WPd$_4$ (I4/mmm) by MACE-MPA-0 (machine-learned potential) -> mean atomic volume 15.4 Å³/atom
Heusler ScCu$_2$In (Fm$\bar{3}$m), under biaxial strain of +1% in the (001) plane by DFT-HSE06 -> mean atomic volume 16.6 Å³/atom [measured: unstrained ScCu2In (Fm-3m): volume = 16.09 Å³/atom (diffraction)]
La$_4$Zn$_4$Ge$_2$InSn (Imm2) by DFT-r2SCAN -> mean atomic volume 25.0 Å³/atom
LaCuOSe (P4/nmm) by MS0 -> mean atomic volume 17.9 Å³/atom [measured: volume = 18.19 Å³/atom (diffraction)]